Compound	Space group	System	Theory	Remark	top zone-centre optical mode [cm⁻¹]	expt.
TiPd<sub>4</sub>	I4/m	-	HSE	without LO-TO splitting	195	-
Ga<sub>2</sub>PbBr<sub>6</sub>	R3	-	HSE06+D3	without LO-TO splitting	314	-
ZnS	R3m	+1.5% biaxial strain in the (0001) plane	r²SCAN	without LO-TO splitting	335	unstrained ZnS (F-43m): highest zone-centre phonon = 278 cm⁻¹ (at 16 K, by Raman scattering)
manganese aluminum	Pm-3m	-	r²SCAN	without LO-TO splitting	313	-
SrGe4Se5	Immm	-	GGA-PBEsol	without LO-TO splitting	239	-
Mg<sub>2</sub>ScPb	P4/mmm	using the Mg<sub>2</sub>ScSn cell parameters	LDA	without LO-TO splitting	284	-
vanadium monoselenide	P6<sub>3</sub>/mmc	ε = +2% along [0001], all other strain components zero	r²SCAN	not the ground state; without LO-TO splitting	243	-
TiNb<sub>2</sub>Si<sub>2</sub>C<sub>5</sub>	P3m1	-	HSE	without LO-TO splitting	810	-
LaIr<sub>2</sub>Zn<sub>2</sub>	I4/mmm	-	MACE-MPA-0 (machine-learned potential)	without LO-TO splitting	219	-
half-Heusler VNiSb	-	P = 2.5 GPa	GGA-PBEsol	without LO-TO splitting	238	-
PdTeO<sub>3</sub>	P2<sub>1</sub>/m	-0.5% (001) biaxial strain	r2SCAN+rVV10	without LO-TO splitting	700	-
CuIn<sub>2</sub>AsTe<sub>2</sub>	I-4m2	-	PET-OMAD-S (machine-learned potential)	without LO-TO splitting	206	-
ordered ZnSe<sub>0.4</sub>Te<sub>0.6</sub>	R3m	-	GGA-PBEsol	without LO-TO splitting	224	-
vacancy-ordered double perovskite Cs2HfBr6	Fm-3m	on the lattice of Cs2HfCl6	HSE	without LO-TO splitting	208	-
LaScAl<sub>2</sub>	Fm-3m	-	GGA-PBEsol	without LO-TO splitting	245	-
MgNi2Ga	P4/mmm	on the lattice of MgPd2Ga	HSE	without LO-TO splitting	257	-
ordered W<sub>0.5</sub>Mo<sub>0.5</sub>O<sub>3</sub>	R3m	P = 2 GPa	revPBE0	without LO-TO splitting	1097	-
Ti<sub>2</sub>CoAl<sub>3</sub>	P4/mmm	-	HISS	without LO-TO splitting	395	-
ruthenium(VIII) oxide	C2/c	P = 1.5 GPa	BEEF-vdW	without LO-TO splitting	947	-
NaAu<sub>2</sub>PSe<sub>4</sub>	I222	P = 1.5 GPa	PET-OMat-S (machine-learned potential)	without LO-TO splitting	405	-
Al2AsPSe6Te2	P1	-	GGA-PBEsol	without LO-TO splitting	404	-
CoAu<sub>2</sub>AgIn	P3m1	-	r²SCAN	without LO-TO splitting	197	-
Ti3InN	Pm-3m	+4.5% uniaxial strain along [001]	MACE-MPA-0 (machine-learned potential)	without LO-TO splitting	370	-
Mg<sub>5</sub>ZnO<sub>6</sub>	P-3m1	-	GGA-PBEsol	without LO-TO splitting	671	-
Ga4AlAsP4	R3m	-	r²SCAN	without LO-TO splitting	454	-
Sn2Ge9C	P3m1	-	GFN1-xTB (tight binding)	without LO-TO splitting	532	-
Mg<sub>2</sub>ZrN<sub>2</sub>	P-3m1	-1% axial strain in the [0001] direction	PET-OMat-S (machine-learned potential)	without LO-TO splitting	471	-
ScRh<sub>2</sub>NiB	P4/mmm	-	HSE	without LO-TO splitting	583	-
Mg<sub>5</sub>ZnS<sub>2</sub>Te<sub>4</sub>	P3m1	+2.4% biaxial strain parallel to (0001), zero out-of-plane strain	PET-MAD-S 1.6 (machine-learned potential)	without LO-TO splitting	358	-
Ag<sub>2</sub>HgGeTe<sub>4</sub>	I-4	-	r²SCAN	without LO-TO splitting	208	-
La3CaAu	Pm-3m	-	MACE-MPA-0 (machine-learned potential)	without LO-TO splitting	127	-
NaAgAl<sub>2</sub>S<sub>4</sub>	I-4	+1% (001) biaxial strain	r²SCAN	without LO-TO splitting	447	-